Calculated properties

We ran TM on a Bi-for-Zn substitution in ZnBF5 (No. 15) (substituted fraction x = 1/4) (remark: doubtful: it includes the strain energy of another functional's geometry) and found that its substitution energy is 1.76 eV.
When LiYB4H16 (No. 111) is calculated with r²SCAN+SOC, the theoretical widest gap near the Fermi level is 6.035 eV and the theoretical gap between filled and empty levels is 6.035 eV.
Experiment gives AgAsO3 (Pca21) a volume of 13.57 Å³/atom (diffraction). When AgAsO3 (No. 12) is calculated with GGA-PBEsol, the volume is 12.2 Å³/atom.
When Ba2CaPbTi4O12 (No. 42) is calculated with r²SCAN+rVV10, the hole mass (harmonic mean over directions) is 2.439 m_e.
When a Mg-for-Al substitution in Li5AlS4 (No. 11) (substituted fraction x = 1/4) is calculated with GGA-PBEsol, the substitution energy is 1.66 eV.
We ran r²SCAN on Sr2VN3 (No. 15) and found that its theoretical widest gap near the Fermi level is 1.886 eV and its theoretical gap between filled and empty levels is 1.886 eV.
We ran HSE on Bi substituting for Ge in Ge2SnTe4 (P-1) (1 in 10) and found that its density of states within about 0.4 eV of the Fermi level is 0.318 states/eV per atom.
In experiments on MgGeO3 (Pbca), the optical gap is 5.68 eV (polycrystal, 295 K, diffuse reflectance). We ran PBEsol+D3(BJ) on MgGeO3 (No. 11) and found that its theoretical smallest direct gap is 3.423 eV.
When NbRu2Fe (No. 225) is calculated with r²SCAN, the density of states within about 0.4 eV of the Fermi level is 0.432 states/eV per atom, the spin polarisation near the Fermi level is -31.30 % and the largest spin moment on one atom is 3.419 μB.
We ran GGA-PBEsol on a (010) slab of TaSn2 (No. 70) (film 4.9 angstroms in thickness) and found that its density of states within about 0.2 eV of the Fermi level is 0.749 states/eV per atom.
When Cd substituting for Co in Mn2FeCoN4 (I-4) (1 in 4) is calculated with r²SCAN, the substitution energy is 2.02 eV.
We ran r²SCAN on a neutral Fe vacancy in ScRuFe2C (No. 123) (30-atom host supercell, chemical potentials taken from the elemental phases) and found that its formation energy is 0.76 eV.
We ran MS0 on a (11-20) slab of Cs2NaMnH6 (No. 164) (film 12.4 angstroms in thickness) and found that its electron affinity is 1.37 eV.
We ran vdW-DF2 on BaCuBiAs (No. 129) (remark: doubtful: it includes the strain energy of another functional's geometry) and found that its formation energy is -0.43 eV/atom.
We ran HSE on a neutral H interstitial in NbCrPt6 (P4/mmm) (32-atom cell, from the pure elements) (remark: doubtful: it includes the strain energy of another functional's geometry) and found that its formation energy is 0.40 eV.
When a nanosheet of GeBiTe3 (No. 162) (1 monolayer) is calculated with PET-MAD-S 1.6+D3(BJ) (machine-learned potential), the cleavage energy is 0.31 J/m2.
We ran r²SCAN+D3(BJ)-ATM on a neutral Ge vacancy in Mg3Rh3Ge (No. 166) (28-atom host supercell, chemical potentials taken from the elemental phases) (remark: doubtful: it includes the strain energy of another functional's geometry) and found that its formation energy is 3.74 eV.
When a (10-10) slab of Ca4Pt3Ag (No. 166) (film 7.1 angstroms in thickness) is calculated with vdW-DF2, the density of states within about 0.2 eV of the Fermi level is 0.297 states/eV per atom.
When a (100) slab of Cu3Sn (No. 139) (film 7.7 angstroms in thickness) is calculated with GGA-PBEsol (remark: doubtful), the density of states within about 0.2 eV of the Fermi level is 0.426 states/eV per atom.
We ran MACE-MPA-0 (machine-learned potential) on HfTi2V2N5 (No. 139) and found that its elastic constant C44 is 99.81 GPa, its Poisson's ratio (Hill average) is 0.285, its longitudinal speed of sound in a polycrystal is 7.477 km/s, its transverse speed of sound in a polycrystal is 4.103 km/s and its elastic Debye temperature is 636.0 K.
We ran PET-MAD-S 1.6+D3(BJ) (machine-learned potential) on a (10-10) slab of YSeF (No. 194) (film 3.5 angstroms in thickness) and found that its surface energy is 0.77 J/m2.
We ran SevenNet-0 (machine-learned potential) on a Ti-for-Zr substitution (site 2 of 3) in Zr3W3Al2C4 (No. 156) (substituted fraction x = 1/12) and found that its substitution energy is -0.21 eV.
When a Bi-for-Hf substitution in HfGeO4 (No. 15) (substituted fraction x = 1/4) is calculated with r²SCAN, the lattice constant a is 6.919 Å, the lattice constant b is 10.69 Å, the lattice constant c is 4.891 Å, the mean distance from the doped site to its 8 nearest neighbours is 2.315 Å and the change in volume per atom is 3.714 %.
When neutral interstitial Ba in BaIrPtO6 (No. 149) (supercell size: 27 atoms) is calculated with r²SCAN, the largest shift of a host atom is 0.453 Å.